Simulation summary

trigonal Pt3Ni5Si4 (space group P3m1) was studied in r2SCAN (remark: doubtful: it includes the strain energy of another functional's geometry), where its energy of formation equals -0.47 eV/atom.
A neutral Ga self-interstitial (Ga(i)) in GaP (32-atom host supercell) was studied in PBE, where its largest shift of a host atom equals 0.111 Å.
orthorhombic LiGaS2(100) (space group Pmn21) (t_film = 5.7 Å) was studied in MACE-MPA-0+D3(BJ) (machine-learned potential), where its surface energy equals 0.59 J/m2.
In experiments on ZrMn2 (P63/mmc), a = 5.035 Å. Within PBEsol, ZrMn2 Laves phase is found to have a lattice constant a of 4.859 Å, a lattice constant c of 8.094 Å, a density of 8.072 g/cm³, a mean distance to the nearest neighbour of 2.556 Å and a shortest distance between two atoms of 2.385 Å.
Within PET-OMat-S (machine-learned potential), a neutral Fe-site vacancy (VFe) (next to 4 Fe and 4 Sn) in cubic Fe3Sn (space group Fm-3m) (32-site supercell, μ_Sn at the Sn-rich limit) is found to have a defect formation energy of 0.15 eV.
A B substitutional on N (BN) (site 1 of 2) in monoclinic Hf5C2N3 (space group C2/m) (on 1 of 9 sublattice sites) was studied in r2SCAN (remark: doubtful: it includes the strain energy of another functional's geometry), where its substitution energy equals 2.55 eV.
Within PBEsol, N substituting for O (5-fold site) in Sr2CuTeO6 (space group I4/m) (16.7% N) is found to have a lattice constant a of 5.755 Å, a lattice constant c of 7.663 Å, a mean distance from the doped site to its nearest neighbour of 1.840 Å and a change in volume per atom of 1.403 %.
Experiment gives NiGe (Pnma) a = 5.381, b = 3.428, c = 5.811 Å (diffraction, on the paper's own axes). MnP-type NiGe was studied in PBEsol, where its lattice constant a equals 5.320 Å, its lattice constant b equals 3.442 Å, its lattice constant c equals 5.734 Å, its density equals 8.308 g/cm³, its mean distance to the nearest neighbour equals 2.324 Å and its shortest distance between two atoms equals 2.324 Å.
trigonal CdZn3O4(11-20) (space group P3m1) (t_film = 5.0 Å) was studied in PBE, where its surface energy equals 0.77 J/m2.
Within PBE, a Sn substitutional on In (SnIn) in rhombohedral Al3In (space group R-3m) (biaxial ε_∥ = -1.5% on (111), 11.1% Sn) is found to have a density of states within about 0.4 eV of the Fermi level of 0.440 states/eV per atom.
Within GFN1-xTB (tight binding), orthorhombic Mo2WVS8 (space group Pmm2) (remark: doubtful: it relaxed to a cell whose proportions differ from the given one's by over 8%) is found to have a calculated band gap of 0.00 eV.
Within PBE, a neutral C self-interstitial (C(i)) in monoclinic TiNb4CN4 (space group C2/m) (30-atom supercell, referenced to the pure elements) (remark: doubtful: it includes the strain energy of another functional's geometry) is found to have a defect formation energy of 4.76 eV.
Within r2SCAN, tetragonal Nb5CN4(110) (space group I4/m) (t_film = 9.9 Å) (remark: doubtful: it includes the strain energy of another functional's geometry) is found to have a surface energy of 1.70 J/m2.
Within PBE, L12 TaIr3(111) (space group Pm-3m) (t_film = 6.8 Å) is found to have a work function of 5.18 eV.
monoclinic Al5InP3As3 (space group Cm) was studied in PBEsol, where its lattice constant a equals 6.899 Å, its lattice constant b equals 11.95 Å, its lattice constant c equals 6.911 Å, its density equals 3.506 g/cm³, its mean distance to the nearest neighbour equals 2.409 Å and its β of the conventional cell equals 109.4 °.
A (001)-cut slab of Co (ca. 14 Å thick, outermost cobalt exchanged for iron) was studied in PBEsol, where its net moment equals 1.87 μB/atom.